crystal  space group  case  functional  remark  result  experimental value
Ca2LaNbO6  P21/c  -0.5% uniaxial strain along [001]  PET-MAD-S 1.6 (machine-learned potential)  -  energy difference ΔE with respect to the unstrained lattice 0.143 meV per atom; tension-positive uniaxial stress -0.649 GPa  -
tetragonal LiNiO₂  I4₁/amd, tetragonal  -  MACE-MPA-0 (machine-learned potential)  -  mean atomic volume 9 Å³ per atom  -
cubic Si₃As₄  P4̄3m, cubic  -3% uniaxial strain along [111]  r²SCAN  -  lowest zone-center optical phonon frequency (negative if imaginary) 101.5 1/cm  -
cubic CoCuP  F4̄3m, cubic  -  GGA-PBEsol  -  heat of formation -0.3 eV/atom  -
MoTaS2Se2  P-6m2  -0.8% biaxial strain in the (0001) plane  rVV10  -  theoretical E_gap 0.0 eV  -
monoclinic In₂Se₅  Cc, monoclinic  -3% uniaxial strain along [100]  MACE-MPA-0+D3(BJ) (machine-learned potential)  -  energy difference ΔE with respect to the unstrained lattice 3.790 meV per atom; tension-positive uniaxial stress -1.479 GPa  -
monoclinic Cu₂SiS₃  -  at 5 GPa  AM05  -  theoretical Eg^dir 1.734 eV  Cu2SiS3 (Cc) at ambient pressure: band gap = 2.56 eV (powder)
orthorhombic Co₅GaC₂  Immm, orthorhombic  -0.5% biaxial strain in the (001) plane  PBEsol+DMFT  -  largest paramagnetic-state d-shell local moment at long times 0.494 μ_B; max. instantaneous d moment 1.522 μ_B; ratio of the quasiparticle effective mass to the band mass 1.546  -
α-PbO2-type SnO₂  Pbcn, orthorhombic  +1.2% uniaxial strain along [001]  GGA-PBEsol  -  theoretical Eg^dir 1.170 eV  SnO2 (Pbcn): band gap = 3.74 eV (film, optical transmission)
trigonal SnGe₄Pb₇  P3m1, trigonal  -  TASK  -  theoretical E_gap 0.0 eV  -
SrNi2Sn2  I4/mmm  -  r²SCAN  -  DOS near EF (about ±0.2 eV) 0.612 states/eV per atom  -
trigonal Zr₂HfS₂Se₄  P3m1, trigonal  -1.5% biaxial strain in the (0001) plane  HSE06+BSE  -  median photon energy of the optical transitions 2.707 eV  -
ScPd6In2  P-62m  -  HSE  -  heat of formation -0.8 eV/atom  -
cubic Mn₆FeInO₂  Fm3̄m, cubic  -1.2% biaxial strain in the (001) plane  GGA-PBEsol  -  theoretical E_gap 0.0 eV  -
TiW2S2Se4  P3m1  -  vdW-DF3-opt1  -  DOS near EF (about ±0.2 eV) 0.283 states/eV per atom  -
rhombohedral Cs₂Rb₂KCuSb₂  R3̄m, rhombohedral  -  MACE-MPA-0 (machine-learned potential)  -  mean atomic volume 42 Å³ per atom  -
trigonal LaLuGeN₂O₂  P3m1, trigonal  -  MS-PBEl  -  theoretical E_gap 1.7 eV  -
monoclinic CCl₃F₃Ge  C2/m, monoclinic  +2% uniaxial strain along [100]  rVV10  -  theoretical Eg^dir 4.111 eV  -
Mn4Fe2GaGe  Pmmm  -  vdW-DF-cx  doubtful: the average over energy may be far from the value at the Fermi level itself, and can even change the other way  DOS near EF (about ±0.2 eV) 0.750 states/eV per atom  -
A15 Ta₃Sn  -  +3% uniaxial strain along [111]  DFT-LDA  -  DOS near EF (about ±0.2 eV) 1.035 states/eV per atom; energy difference ΔE with respect to the unstrained lattice 2.157 meV per atom; tension-positive uniaxial stress 1.623 GPa  -
monoclinic C₂H₆Hg  P2₁/c, monoclinic  +2.25% shear strain between [001] and [010]  DD-r2SCANH  -  theoretical Eg^dir 6.904 eV  -
infinite-layer YNiO₂  -  -  optPBE-vdW  doubtful  largest atomic spin magnetic moment 0.169 μ_B  -
orthorhombic PtSi₄  Ccce, orthorhombic  -  HSE12s  -  DOS near EF (about ±0.2 eV) 0.061 states/eV per atom  -
monoclinic C₂H₆Zn  P2₁/c, monoclinic  at 4 GPa  rVV10  -  harmonic average of the effective mass of holes over crystal directions 1.646 m_e  -